Computed values

Sn2GeSi4 (R3m) by SevenNet-0 (machine-learned potential) → VRH shear modulus G 16.84 GPa, Young's modulus (Voigt–Reuss–Hill average) 46.16 GPa, elastic tensor component C$_{11}$ 85.42 GPa, elastic tensor component C$_{12}$ 43.94 GPa, elastic tensor component C$_{13}$ 46.61 GPa, elastic tensor component C$_{33}$ 88.55 GPa
Ti$_2$ZrPb$_3$O$_9$ (Cmmm) by hybrid DFT (HSE06) → calculated E$_g$ 3.29 eV
HfOS (P213) by DFT-PBE → Poisson's ratio (Voigt–Reuss–Hill average) 0.321, polycrystalline longitudinal sound velocity 5.218 km s⁻¹, transverse elastic wave velocity in the polycrystal 2.678 km s⁻¹, θ$_D$^el 358.4 K
AlGaN$_2$ (P3m1), (0001) biaxial strain, ε = +0.5% by DFT (r2SCAN) → calculated minimum vertical band gap 3.137 eV
CdPbSe$_2$ (R3m), 2 GPa by PET-MAD-S 1.6 (machine-learned potential) → atomic volume 32.0 Å³ per atom
Na$_3$Cl$_2$I (P-3m1) by HSE06@PBE → calculated E$_g$ 3.84 eV
Sr$_3$BaSi$_4$N$_8$ (Cm), (001) biaxial strain, ε = +3% by HSE06@PBE → calculated E$_g$ 3.77 eV
NaLiB2H8 (Amm2) by DFT-PBE → electron effective mass m* 0.93 m0
SnSiGe$_2$ (C2/m), (001) in-plane biaxial strain of +2%, no out-of-plane cell relaxation by GFN1-xTB (tight binding) → strain energy per atom 9.445 meV per atom, ⟨σ$_∥$⟩ (tension positive) 2.878 GPa
YBiSc2In2N6 (C2), at 2 GPa by HSE03 → calculated minimum vertical band gap 2.015 eV
body-centered cubic Nb by DFT-PBEsol → density 8.854 g cm⁻³, nearest-neighbor distance averaged over all atoms 2.829 Å, lattice constant a 3.266 Å, avg. NN distance at the Nb site (8 neighbors) 2.829 Å [expt.: density = 8.57 g/cm³ (at STP), a = 3.29 Å (bcc, 298 K)]
NiMnO$_2$ (P4/mmm) by DFT-PBE → electronic density of states near the Fermi level (within about 0.2 eV) 0.572 states/eV per atom, Fermi velocity averaged over the Fermi surface 2.895 10⁵ m/s, spin polarization near E$_F$ -38.89 %, largest single-site spin moment (m$_{max}$) 4.140 Bohr magnetons
TiZrGe$_4$O$_{12}$ (C2), sheared by +1.2% between the [001] and [010] axes by WC → calculated minimum vertical band gap 3.119 eV
NbTi2Si6 (C222) by DFT-PBE → atomic volume 14.4 Å³ per atom
Co4ZnPb (P-6m2) by DFT (r2SCAN) → electronic density of states near the Fermi level (within about 0.2 eV) 0.912 states/eV per atom, spin polarization near E$_F$ -68.76 %, largest single-site spin moment (m$_{max}$) 1.950 Bohr magnetons
SiGe$_3$O$_8$ (C2) by hybrid DFT (HSE06) → calculated minimum vertical band gap 5.796 eV
Al$_4$AsSb$_3$ (R3m) by DFT-PBEsol → E$_f$ -0.16 eV per atom
NbCrN$_2$ (R-3m) by DFT-PBEsol → electronic density of states near the Fermi level (within about 0.2 eV) 0.511 states/eV per atom, Fermi velocity averaged over the Fermi surface 4.883 10⁵ m/s, spin polarization near E$_F$ 5.00 %, largest single-site spin moment (m$_{max}$) 1.784 Bohr magnetons
NiAs-type MoN, (11-20) in-plane biaxial strain of +2.25%, no out-of-plane cell relaxation by rSCAN → electronic density of states near the Fermi level (within about 0.2 eV) 0.504 states/eV per atom, Fermi velocity averaged over the Fermi surface 6.628 10⁵ m/s
CuNi (Cmmm) by DFT-PBE → E$_f$ 0.06 eV per atom
GaAl$_2$P$_2$As (P3m1), (10-10) biaxial strain, ε = -3% by PET-OMAD-S (machine-learned potential) → atomic volume 20.3 Å³ per atom
PbHgSeTe (P4/mmm) by DFT-PBE → electronic density of states near the Fermi level (within about 0.2 eV) 0.263 states/eV per atom, Fermi velocity averaged over the Fermi surface 6.604 10⁵ m/s
pyrite-type CdSe$_2$ by DFT-PBE → atomic volume 25.6 Å³ per atom
cubic NaTaO3 (Pm-3m), +3% uniaxial strain along [001] by DFT-PBE → atomic volume 12.9 Å³ per atom [expt.: unstrained NaTaO3 (Pm-3m): volume = 12.15 Å³/atom (diffraction)]
Ta$_5$W$_3$ (P2/m) by TPSS → electronic density of states near the Fermi level (within about 0.2 eV) 0.772 states/eV per atom
Ge$_2$SbGaTe$_5$ (P3m1) by DFT (LDA) → atomic volume 27.0 Å³ per atom
RuVSi (F-43m), at the lattice parameters of VNiSi by DFT-PBEsol → electronic density of states near the Fermi level (within about 0.2 eV) 1.280 states/eV per atom, Fermi velocity averaged over the Fermi surface 2.689 10⁵ m/s, unscreened plasma energy averaged over polarisation directions 4.870 eV, direction-averaged ρλ 6.721 10⁻¹⁶ Ω m²
Sn$_2$Cu$_3$Co$_3$ (Pmm2) by r²SCAN+rVV10 → net spin moment 0.54 μB per atom
Al$_6$MoTi (P4/mmm) by DFT-PBEsol → atomic volume 15.1 Å³ per atom
AlBN2 (P-4m2) by GW (G0W0 from PBEsol) → calculated E$_g$ 4.56 eV
IrMn (P4/mmm), +3% uniaxial strain along [110], other dimensions held by LAK → electronic density of states near the Fermi level (within about 0.2 eV) 0.728 states/eV per atom, Fermi velocity averaged over the Fermi surface 5.235 10⁵ m/s, spin polarization near E$_F$ 29.37 %
cubic FeVSb by MACE-MPA-0 (machine-learned potential) (remark: without LO-TO splitting) → highest phonon wavenumber at q = 0 (without LO–TO splitting) 215 cm⁻¹